DFT results

According to r²SCAN, the vanadium molybdenum nitride VMoN2 (space group P-6m2) (-1.5% (0001) biaxial strain) has a density of states within about 0.2 eV of the Fermi energy of 0.495 states/eV per atom, an E_strain of 9.379 meV/atom and an average in-plane stress (tensile positive) of -10.80 GPa.
According to rev-vdW-DF2, WSnTe4 (space group P-6m2) has a bulk elastic modulus of 33 GPa.
At the MS2 level, AgCu3Ni2Sn2 (space group R3m) (at 10 GPa) shows a volume per atom of 13 Å³ per atom.
According to PBE, Pt4CoAl3 (space group P3m1) (remark: doubtful: it includes the strain energy of another functional's geometry) has a ΔHf of -0.5 eV/atom.
At the r²SCAN level, HfTiGe2Si2 (space group C2) (in the unit cell of TiTaGe2Si2) shows a mean nearest-neighbour distance of 2.579 Å and a ⟨dNN⟩ (Hf site, 10-fold coordination) of 2.742 Å.
At the PET-OMat-S (machine-learned potential) level, the lanthanum scandium gallium nitride LaScGaN3 (space group P3m1) shows a minimum optical phonon frequency ω_min at the Γ point (imaginary modes negative) of 48.68 1/cm.
According to rev-vdW-DF2, Pt3PdGe2Si2 (space group Pm) (+0.8% uniaxial strain along [100]) has a density of states within about 0.2 eV of the Fermi energy of 0.254 states/eV per atom.
According to RPBE, ordered NiGe0.5Si0.5 (space group Pmc2_1) (+4.5% [010]/[001] shear strain) has a density of states within about 0.2 eV of the Fermi energy of 0.321 states/eV per atom, an E_strain of 8.883 meV/atom and a tangential stress of 4.810 GPa.
Experimentally, ZnO (P63mc) has a volume of 11.90 Å³/atom (293 K, diffraction). According to r²SCAN, B4 ZnO has a volume per atom of 12 Å³ per atom.
At the PBE+U level, the sodium manganese oxide NaMn4O8 (space group C2/m) shows a ΔHf of -1.9 eV/atom.
As measured, Se (P3221) has a smallest direct gap of 1.95 eV (at an unstated temperature). According to LDA, trigonal Se (space group P3_221) has a computed minimum direct band gap of 0.265 eV.
At the PBEsol level, In2GaAlAs4 (space group P-4m2) (remark: without LO-TO splitting) shows a highest optical phonon frequency at Γ of 354 1/cm.
According to PBE, a two-dimensional (2D) nanosheet of tin oxide SnO (under an in-plane biaxial strain of -2%) has an ionization potential (IP) of 5.5 eV.
At the CHGNet 0.3.0 (machine-learned potential) level, ordered Sn0.5Ge0.5O2 (space group Cmmm) shows a modulus of rigidity (Hill average) of 67.28 GPa, a modulus of elasticity (Hill average) of 179.4 GPa, a Poisson's ratio from the Hill-averaged bulk and shear moduli of 0.334, a longitudinal acoustic velocity (polycrystalline average) of 6.524 km/s, a polycrystalline transverse sound velocity of 3.261 km/s and a ΘD (elastic) of 487.2 K.
Experimentally, unstrained PbI2 (P-3m1) has a band gap of 2.32 eV (298 K, direct). At the GW (G0W0 from PBE) level, 2H-PbI2 (+3% biaxial (0001) strain at constant perpendicular cell length) shows a computed band-gap energy of 3.1 eV.
At the HSE06@PBE level, Cd5MgSe3Te3 (space group P3m1) (uniaxially strained by +1% along [0001]) shows a computed minimum direct band gap of 0.997 eV.
Experiment gives CO2 (Pa-3) a volume of 14.82 Å³/atom (150 K, diffraction). According to PW91, CO2 (space group P6_222) has a volume per atom of 8 Å³ per atom.
According to PBE+D3(BJ), the hafnium platinum selenide HfPtSe4 (space group P2/m) (-0.8% (100) biaxial strain) has a first-shell Pt bond distance (max.) of 2.581 Å and a relative change in the (100) interplanar spacing of 0.711 %.
According to PET-OMat-S (machine-learned potential), the platinum cobalt silicide PtCoSi2 (space group Pmc2_1) (uniaxially strained by +1.2% along [100]) has a volume per atom of 13 Å³ per atom.
At the PBE level, a two-dimensional (2D) nanosheet of gallium selenide GaSe shows a computed band-gap energy of 1.8 eV.
Experimentally, unstrained FeAl (Pm-3m) has an ordered moment of 0 μB (for Fe). At the RPBE level, FeAl (space group Pm-3m) (+2% uniaxial strain along [001]) shows a density of states within about 0.2 eV of the Fermi energy of 1.167 states/eV per atom, an average Fermi velocity of 2.858 10⁵ m/s, a near-EF spin polarization of -78.63 %, a largest atomic spin magnetic moment of 0.778 μ_B, an E_strain of 2.087 meV/atom and a uniaxial stress (+ tensile, − compressive) of 2.520 GPa.
At the PBE+D3(BJ) level, MoReS2Te2 (space group P3m1) (-0.8% (0001) biaxial strain) shows a relative change in the (0001) interplanar spacing of 0.500 %.
At the SevenNet-0 (machine-learned potential) level, Ga2BAs3 (space group P3m1) shows a ΔHf of -0.1 eV/atom.
At the SevenNet-0 (machine-learned potential) level, the Ti-Co compound TiCo (space group P4/nmm) shows a volume per atom of 13 Å³ per atom.